Simulation summary

NbW2Ge2 (P4/mbm, No. 127), lattice parameters set to Hf2NbGe2 values by AM05 → electronic DOS in a window of about ±0.2 eV centered on the Fermi energy 0.873 states/eV per atom
Zn2Mg (C2/c, No. 15), +0.5% (001) biaxial strain by WC → mean atomic volume 15.8 A^3/atom; vs expt.: unstrained Zn2Mg (P63/mmc): volume = 16.23 Å³/atom (diffraction)
Al2SSe2 (I41md, No. 109), 1 GPa by TM → electron effective mass m* 0.39 m_e
HgZn2Se2Te (Cm, No. 8) by optB88-vdW (remark: doubtful: it includes the strain energy of another functional's geometry) → E_f -0.46 eV atom⁻¹
CuS2O7 (P-1, No. 2) by LDA+U → net spin moment 0.10 μ_B/atom
C5FeO5 (C2/c) by HSE06+D3 → mean atomic volume 15.9 A^3/atom; vs expt.: volume = 16.01 Å³/atom (diffraction)
SiGe9 (I-4m2, No. 119) by r2SCAN meta-GGA → hole effective mass (harmonic mean over directions) 0.074 m_e
InSc2P (R-3m, No. 166) by TPSS → electronic DOS in a window of about ±0.2 eV centered on the Fermi energy 0.530 states/eV per atom, mean carrier speed at the Fermi energy 4.530 10⁵ m/s
Ru2Rh2Co (R3m) by DFT (PBEsol) → net spin moment 0.36 μ_B/atom
Mg2PN3 (Cmc21, No. 36), +1.5% axial strain in the [001] direction by r2SCAN meta-GGA → mean atomic volume 10.8 A^3/atom; vs expt.: unstrained Mg2PN3 (Cmc21): volume = 10.87 Å³/atom (diffraction)
infinite-layer NiPrO2 by optPBE-vdW → electronic DOS in a window of about ±0.2 eV centered on the Fermi energy 1.736 states/eV per atom, mean carrier speed at the Fermi energy 0.988 10⁵ m/s, DOS spin polarization near E_F 85.70 %, maximum atom-resolved spin moment 1.970 μB
PdZrSi (Pnma, No. 62), 6 GPa by BEEF-vdW → theoretical electronic band gap 0.00 eV